wurtzite BP (#186), under 10 GPa / GFN1-xTB (tight binding) (remark: without LO-TO splitting) / highest phonon wavenumber at q = 0 (without LO–TO splitting): 837 cm-1; vs measured: BP (zinc blende, F-43m) at ambient pressure: highest zone-centre phonon 794 cm⁻¹ (300 K, Raman scattering)
Nb₃SnS₈ (#115) / PET-OMat-S (machine-learned potential) (remark: without LO-TO splitting) / highest phonon wavenumber at q = 0 (without LO–TO splitting): 371 cm-1
BaMoSe₄ (#88) / PET-OMAD-S (machine-learned potential) (remark: without LO-TO splitting) / highest phonon wavenumber at q = 0 (without LO–TO splitting): 358 cm-1
cubic perovskite NaTaO₃, (001) in-plane biaxial strain of +3% / SevenNet-0 (machine-learned potential) (remark: without LO-TO splitting) / highest phonon wavenumber at q = 0 (without LO–TO splitting): 547 cm-1
GaN (#194) / LDA (remark: without LO-TO splitting) / highest phonon wavenumber at q = 0 (without LO–TO splitting): 617 cm-1; vs measured: GaN (F-43m): highest zone-centre phonon 552 cm⁻¹
Ta₃VO₁₀ (#6), under biaxial strain of +1.5% in the (100) plane, other dimensions fixed / PET-MAD-S 1.6 (machine-learned potential) (remark: without LO-TO splitting) / highest phonon wavenumber at q = 0 (without LO–TO splitting): 946 cm-1
SrFe₂OS₂ (#59) / SevenNet-0 (machine-learned potential) (remark: without LO-TO splitting) / highest phonon wavenumber at q = 0 (without LO–TO splitting): 530 cm-1
HgMn5Se2Te4 (P3m1) / PET-OMat-S (machine-learned potential) (remark: without LO-TO splitting) / highest phonon wavenumber at q = 0 (without LO–TO splitting): 213 cm-1
Sc₂InGaS₆ (#164) / SevenNet-l3i5 (machine-learned potential) (remark: without LO-TO splitting) / highest phonon wavenumber at q = 0 (without LO–TO splitting): 390 cm-1
SrZr₃O₆ (#155) / MACE-MPA-0 (machine-learned potential) (remark: without LO-TO splitting) / highest phonon wavenumber at q = 0 (without LO–TO splitting): 602 cm-1
NiAs-type MnSe, under biaxial strain of +2% in the (0001) plane, other dimensions fixed / PBE (remark: without LO-TO splitting) / highest phonon wavenumber at q = 0 (without LO–TO splitting): 186 cm-1
Hg₂AsBr (#166) / MACE-MPA-0 (machine-learned potential) (remark: without LO-TO splitting) / highest phonon wavenumber at q = 0 (without LO–TO splitting): 107 cm-1
CdHg₄S₅ (#44) / SevenNet-l3i5 (machine-learned potential) (remark: without LO-TO splitting) / highest phonon wavenumber at q = 0 (without LO–TO splitting): 266 cm-1
alpha-Ga₂O₃ (#167), (0001) in-plane biaxial strain of -2% / PET-OMat-S (machine-learned potential) (remark: without LO-TO splitting) / highest phonon wavenumber at q = 0 (without LO–TO splitting): 663 cm-1; vs measured: Ga2O3 (corundum, R-3c): highest zone-centre phonon 686.7 cm⁻¹ (film, Raman scattering)
Ca₂TiSnO₆ (#225) / MACE-MPA-0 (machine-learned potential) (remark: without LO-TO splitting) / highest phonon wavenumber at q = 0 (without LO–TO splitting): 834 cm-1
CaZnO₂ (#115) / SevenNet-l3i5 (machine-learned potential) (remark: without LO-TO splitting) / highest phonon wavenumber at q = 0 (without LO–TO splitting): 454 cm-1
CdAg (Pm-3m), on the lattice of MgAg / SevenNet-l3i5 (machine-learned potential) (remark: without LO-TO splitting) / highest phonon wavenumber at q = 0 (without LO–TO splitting): 136 cm-1
Rb₃AuO₂ (#167) / MACE-MPA-0+D3(BJ) (machine-learned potential) (remark: without LO-TO splitting) / highest phonon wavenumber at q = 0 (without LO–TO splitting): 487 cm-1
antifluorite Mg₂Pb, (001) in-plane biaxial strain of -0.75% / PBEsol (remark: without LO-TO splitting) / highest phonon wavenumber at q = 0 (without LO–TO splitting): 224 cm-1
HfTe₃, sheet / MACE-MPA-0 (machine-learned potential) (remark: without LO-TO splitting) / highest phonon wavenumber at q = 0 (without LO–TO splitting): 167 cm-1
Sn₆O (#162) / GFN1-xTB (tight binding) (remark: doubtful: it relaxed to a cell whose proportions differ from the given one's by over 8%; without LO-TO splitting) / highest phonon wavenumber at q = 0 (without LO–TO splitting): 355 cm-1
3R-CuInO₂, uniaxially strained by -3% along [0001], zero transverse strain / r2SCAN (remark: without LO-TO splitting) / highest phonon wavenumber at q = 0 (without LO–TO splitting): 724 cm-1; vs measured: unstrained CuInO2 (3-layer polytype, R-3m): highest zone-centre phonon 678 cm⁻¹ (powder, Raman)
SbNbSe₄ (#65) / PET-MAD-S 1.6 (machine-learned potential) (remark: without LO-TO splitting) / highest phonon wavenumber at q = 0 (without LO–TO splitting): 218 cm-1
In₃SbP₂ (#119) / WC (remark: without LO-TO splitting) / highest phonon wavenumber at q = 0 (without LO–TO splitting): 299 cm-1; vs measured: In3SbP2 (alloy, F-43m): highest zone-centre phonon 295 cm⁻¹ (film, room-temperature Raman scattering)
HgSiNP (#156), +0.75% strain applied along the [112̄0] axis / PET-OMat-S (machine-learned potential) (remark: without LO-TO splitting) / highest phonon wavenumber at q = 0 (without LO–TO splitting): 922 cm-1
LaAlO₃ (#140), -1.5% strain applied along the [001] axis / PBE (remark: without LO-TO splitting) / highest phonon wavenumber at q = 0 (without LO–TO splitting): 743 cm-1
SnSi₄C₅ (#156), (0001) in-plane biaxial strain of +0.8% / PBEsol (remark: without LO-TO splitting) / highest phonon wavenumber at q = 0 (without LO–TO splitting): 907 cm-1
Li3In (Fm-3m) / PET-OMat-S (machine-learned potential) (remark: without LO-TO splitting) / highest phonon wavenumber at q = 0 (without LO–TO splitting): 348 cm-1
SnWO₅ (#26), +1% strain applied along the [001] axis / PBEsol (remark: without LO-TO splitting) / highest phonon wavenumber at q = 0 (without LO–TO splitting): 1016 cm-1
CoCuSn₈ (#21) / MACE-MPA-0 (machine-learned potential) (remark: without LO-TO splitting) / highest phonon wavenumber at q = 0 (without LO–TO splitting): 176 cm-1
Al2PSb (R3m) / PET-OMAD-S (machine-learned potential) (remark: without LO-TO splitting) / highest phonon wavenumber at q = 0 (without LO–TO splitting): 410 cm-1
CdZnSeTe (#25), (001) in-plane biaxial strain of -2% / LDA (remark: without LO-TO splitting) / highest phonon wavenumber at q = 0 (without LO–TO splitting): 199 cm-1